BaZnTe₂O₇ in Ama2, -1% (001) biaxial strain
functional: HSE06
theoretical Eg: 3.77 eV

AgCu₂AsSe₄ in I4̄2m
functional: PBEsol+U
theoretical Eg: 0.00 eV

barium zirconium oxide (BaZrO₃) in I4/mcm, -3% (001) biaxial strain
functional: HSE06
theoretical Eg: 4.95 eV
measured: unstrained BaZrO3 (Pm-3m): band gap 4.97 eV (powder, 295 K, diffuse reflectance)

TiPt₂Ni in P4/mmm
functional: optPBE-vdW
theoretical Eg: 0.00 eV

LiAlTe2 in P3m1
functional: HSE06
theoretical Eg: 1.23 eV

Hf₂RuZn in Fm3̄m
functional: WC+SOC
theoretical Eg: 0.00 eV

Rb₂Sc₂F₄BrCl₃ in I4mm
functional: DD-RSH-CAM
theoretical Eg: 8.52 eV

Li2O in Fm-3m, -1% uniaxial strain along [001]
functional: DD-RSH-CAM
remark: doubtful: differences from other cells or methods may come from unequal k-meshes, smearings or other settings
theoretical Eg: 8.86 eV
measured: unstrained Li2O (Fm-3m): band gap 8.0 eV

ZrV2S4Se2 in P-3m1
functional: rVV10+SOC
theoretical Eg: 0.00 eV

Sc₂HfNbGe₂ in P4̄m2
functional: PBEsol
theoretical Eg: 0.00 eV

Sn₂Mg₂S₃Se in Pmm2
functional: r2SCAN
theoretical Eg: 0.48 eV

ZrSiC₂ in P3m1, at p = 7.5 GPa
functional: DSH
theoretical Eg: 1.31 eV

zirconium trisulphide (ZrS₃) in P2₁/m, -3.6% biaxial strain in (001), no Poisson relaxation
functional: HSE06+D3(BJ)
theoretical Eg: 1.43 eV
measured: unstrained ZrS3 (P21/m): band gap 1.91 eV

tantalum disilicide (TaSi₂) in Fddd
functional: PBEsol
theoretical Eg: 0.00 eV
measured: TaSi2 (P6422): band gap 0 eV (a metal, no gap)

CaLaSbTe in R3m
functional: HSE06
theoretical Eg: 0.87 eV

Na₂PtS₂ in Immm
functional: HSE12s+SOC
theoretical Eg: 1.98 eV

BeCd₂STe₂ in P6₃mc
functional: TASK
theoretical Eg: 1.50 eV

GaAlTe₃ in Cc
functional: r2SCANh+SOC
theoretical Eg: 1.51 eV

KRbLaYTe4 in P2/m
functional: r2SCAN+rVV10
theoretical Eg: 1.74 eV

BaSi2 in P4332, +1% biaxial strain in the (111) plane
functional: HSE06
theoretical Eg: 0.38 eV
measured: unstrained BaSi2 (phase not stated): band gap 1.3 eV (approximate value)

wurtzite zinc monosulfide, at p = 4 GPa
functional: DD-r2SCANH
theoretical Eg: 4.14 eV
measured: ZnS (2H, P63mc) at ambient pressure: band gap 3.91 eV (2 K, gap at Gamma)

lithium scandium oxide (LiScO₂) in I4₁/amd
functional: PBEsol
theoretical Eg: 3.94 eV

BaSrAuGa in R3m, constrained to the BaSrIrGa lattice
functional: vdW-DF3-opt1
theoretical Eg: 0.00 eV

Ca₂SSe in P4/mmm, +0.75% (001) biaxial strain
functional: r2SCAN
theoretical Eg: 2.68 eV

strontium hafnium oxide (SrHfO₃) in Cmcm, +1.5% (001) biaxial strain
functional: r2SCAN-L
theoretical Eg: 3.28 eV
measured: unstrained SrHfO3 (cubic perovskite, Pm-3m): band gap 6.1 eV

magnesium telluride (MgTe) in P4₂/mnm, at p = 0.5 GPa
functional: GW (G0W0 from r2SCAN)
theoretical Eg: 4.11 eV
measured: MgTe (F-43m) at ambient pressure: band gap 3.5 eV (quoted in the Experimental column of Table 1)

ScZnRhO₄ in Imma, +0.75% (100) biaxial strain
functional: evGW0@r2SCAN
theoretical Eg: 2.43 eV

ScSnSbTe₄ in R3m, -1% uniaxial deformation along [0001]
functional: HSEsol
theoretical Eg: 0.58 eV

platinum monoboride (PtB) in C2/m
functional: HISS
theoretical Eg: 0.00 eV

ZrHf2S3Se3 in P3m1, on the lattice of ZrPt2S3Se3
functional: rVV10
remark: doubtful: the gap is so narrow that the bands may be crossed or inverted
theoretical Eg: 0.12 eV

BaBi₂O₄ in C2/m, at p = 1.5 GPa
functional: rVV10
theoretical Eg: 2.22 eV

ZnAlGaSe2STe in P1
functional: HSE06
theoretical Eg: 2.67 eV